DFT results

At the DFT (PBE) level, MoVTi2Se8 (P2/m) (on the lattice of MoVSn2Se8) shows a net moment of 0.25 μB per atom. According to DFT (PBEsol), monoclinic HfZrN₂ (#5) has a density of states within about 0.4 eV of the Fermi level of 0.299 states/eV per atom. At the GFN1-xTB (tight binding) level, CuPt-ordered GaAlAs2 (R3m) (+1.5% uniaxial strain along [0001]) shows an energy relative to the unstrained cell of 1.510 meV/atom and a uniaxial stress, positive in tension of 1.401 GPa. According to HSE06@PBE, HfSnO4 (P-4m2) has a computed band gap of 3.38 eV. According to DFT (PBE), tetragonal CoPdZn₃ (#123) has a lattice constant a of 2.965 Å and a lattice constant c of 15.31 Å. According to MACE-MPA-0 (machine-learned potential), InAlO3 (R32) has a volume of 10.8 Å³ per atom. At the PET-OMAD-S+D3(BJ) (machine-learned potential) level, monoclinic InAl₇N₈ (#6) shows a volume of 10.8 Å³ per atom. According to MACE-MPA-0 (machine-learned potential), tetragonal CdHgTe₂ (#115) has an energy of formation of -0.34 eV per atom. At the r2SCAN meta-GGA level, rhombohedral SrAl₂B₂O₇ (#155) shows a volume of 14.0 Å³ per atom. Measurements on it find a volume of 13.84 Å³/atom (diffraction). At the DFT (PBEsol) level, orthorhombic Pb₃ZrHf₂O₉ (#65) (remark: doubtful) shows a mean electron mass of 0.27 electron masses. At the DFT-LDA level, WC-type VN (P-6m2) shows a volume of 8.2 Å³ per atom. In experiments on VN (Fm-3m), the volume is 8.77 Å³/atom (diffraction). At the rev-vdW-DF2 level, trigonal MoSnHfSe₆ (#156) shows a volume of 23.7 Å³ per atom. According to DFT (PBEsol), tetragonal Sn₄SeTe₃ (#123) (under biaxial strain of -4.5% in the (001) plane) has a strain normal to the (001) plane of 0.382 %. According to DFT (PBEsol), orthorhombic Pb₃HfTi₂O₉ (#65) has a density of 9.063 g/cm³, a mean distance to the nearest neighbour of 2.091 Å, a lattice constant a of 5.631 Å, a lattice constant b of 16.89 Å, a lattice constant c of 4.006 Å and a mean distance from the Hf site to its 6 nearest neighbours of 2.046 Å. At the PET-OMAD-S (machine-learned potential) level, monoclinic TaNb₄C₅ (#12) shows a volume of 11.0 Å³ per atom. According to r2SCAN meta-GGA, NaBiHf2O6 (P4/mmm) (remark: doubtful: it includes the strain energy of another functional's geometry) has an energy of formation of -2.73 eV per atom. At the DFT (PBE) level, CoNiGeSi (Pmn21) (-3.6% biaxial strain in the (001) plane) shows a volume of 12.3 Å³ per atom. According to DFT (PBE), monoclinic WTiV₂O₈ (#6) has a density of states within about 0.4 eV of the Fermi level of 0.388 states/eV per atom, a spin polarisation near the Fermi level of 69.28 % and a largest spin moment on one atom of 1.546 μB. At the HSE06 hybrid DFT level, monoclinic Ga₃V₃N₈ (#6) shows a computed band gap of 1.50 eV. According to r2SCAN meta-GGA, YAlN2 (P3m1) has a mean electron mass of 0.27 electron masses. At the PET-OMat-S (machine-learned potential) level, tetragonal CoIrAl₂ (#123) shows an energy of formation of -0.78 eV per atom. At the r2SCAN meta-GGA level, hexagonal LuRe₆Sn₆ (#191) (remark: doubtful: it includes the strain energy of another functional's geometry) shows an energy of formation of 0.24 eV per atom. According to PBE+D2, orthorhombic InS (#58) ((100) plane strained biaxially by +3.6%, remaining dimensions unchanged) has a computed band gap of 1.31 eV. Experimentally, unstrained InS (orthorhombic, Pnnm) has a band gap of 1.9 eV. At the PET-OMat-S (machine-learned potential) level, rhombohedral InGa₄N₅ (#160) ((0001) plane strained biaxially by +3%, remaining dimensions unchanged) shows an energy relative to the unstrained cell of 24.52 meV/atom and a mean in-plane stress, positive in tension of 9.728 GPa. At the DFT (PBEsol) level, rhombohedral Rb₆OBr₄ (#167) shows an energy of formation of -1.65 eV per atom. According to MS2, monoclinic SiGe (#8) (remark: doubtful: it includes the strain energy of another functional's geometry) has an energy of formation of 0.02 eV per atom. According to r2SCAN meta-GGA, Cr3Si-type V₃Au has a density of states within about 0.2 eV of the Fermi level of 1.590 states/eV per atom. According to PET-OMat-S (machine-learned potential), B1 TaC (under biaxial strain of +2.25% in the (110) plane) has an energy relative to the unstrained cell of 19.65 meV/atom and a mean in-plane stress, positive in tension of 12.29 GPa. At the PBE+D3(BJ) level, HgZnSeTe (P2) (+3% biaxial strain in the (001) plane) shows a computed band gap of 0.00 eV. According to revPBE+D3, antifluorite Li₂Te (-1.5% axial strain in the [001] direction) has a computed smallest direct gap of 3.438 eV. At the DFT (PBEsol) level, trigonal Cu₂GaAlO₄ (#164) (+2% axial strain in the [0001] direction) shows a lattice constant a of 2.896 Å, a lattice constant c of 11.60 Å, a density of 5.674 g/cm³, a mean distance to the nearest neighbour of 1.900 Å, a shortest distance from O to its first shell of neighbours of 1.878 Å and a longest distance from O to its first shell of neighbours of 1.981 Å. At the HSE06 hybrid DFT level, a freestanding sheet of Hf₂TiS₃Se₃ (strained +1% along both in-plane axes) shows a computed smallest direct gap of 1.625 eV.